[AM05] LuInSi2O7 (C2): calculated smallest direct gap = 3.550 eV
[SevenNet-0 (machine-learned potential)] Sc2CS (R3m): elastic constant C44 = 55.63 GPa, Poisson's ratio (Hill average) = 0.242, longitudinal speed of sound in a polycrystal = 7.488 km/s, transverse speed of sound in a polycrystal = 4.367 km/s, elastic Debye temperature = 582.0 K
[PBEsol] Ba2InPO6 (Fm-3m), +2.25% (001) biaxial strain: energy relative to the unstrained cell = 10.07 meV/atom, mean in-plane stress, positive in tension = 5.612 GPa
[r²SCAN] Al2GeSe (I-42d), +2% (001) biaxial strain: strain normal to the (001) plane = -1.867 %
[HSE06] K3SH (Pm-3m) (remark: without LO-TO splitting): top optical phonon = 828 cm-1
[PBEsol] TiAu4 (I4/m), +0.8% (110) biaxial strain: energy relative to the unstrained cell = 1.421 meV/atom, mean in-plane stress, positive in tension = 1.636 GPa
[PET-MAD-S 1.6 (machine-learned potential)] W5Au (Cmmm) (remark: without LO-TO splitting): top optical phonon = 198 cm-1
[PBEsol+D3(BJ)] AlSb (aluminum antimonide), under uniaxial strain of +1% in the [110] direction: calculated band gap = 1.08 eV; vs observed: unstrained AlSb (F-43m): band gap = 1.65 eV (indirect)
[LAK] Ga2O3 (gallium oxide) (R3m): volume = 10.5 Å³/atom; vs observed: Ga2O3 (C2/m): volume = 10.44 Å³/atom (273 K, diffraction)
[r²SCAN] In2AlP2As (P3m1), +1% (0001) biaxial strain: lattice constant a = 4.163 Å, lattice constant c = 10.03 Å, density = 4.339 g/cm³, mean distance to the nearest neighbour = 2.482 Å, shortest distance from Al to its first shell of neighbours = 2.358 Å, longest distance from Al to its first shell of neighbours = 2.516 Å
[PBEsol] Ta2O5 (tantalum pentoxide) (Cmmm) (remark: doubtful): mean lattice thermal conductivity at 300 K = 14.07 W/(m K), mean lattice thermal conductivity at 300 K with a single isotope of each element = 14.08 W/(m K); vs observed: Ta2O5 (phase not stated): thermal conductivity = 0.2 W/(m K) (thin film coating, photothermal displacement)
[r²SCAN+SOC] Pd4Pt4Ag (I4/mmm) (remark: doubtful: it includes the strain energy of another functional's geometry): energy of mixing from Pt8Ag and Pd8Ag in the I4/mmm structure = -32.66 meV/atom
[MACE-MPA-0 (machine-learned potential)] Li2LaGaO4 (I-42m), cell parameters taken from Li2LaAlO4: lowest optical phonon at the zone centre (negative if imaginary) = 152.4 cm⁻¹
[rVV10] AlPbTe3 (P-31m): density of states within about 0.2 eV of the Fermi level = 0.753 states/eV per atom
[r²SCAN] Ti3Co2In3 (P-62m): energy of formation = -0.26 eV/atom
[r²SCAN] Mg2Zn2S3Se (P3m1): energy of formation = -1.25 eV/atom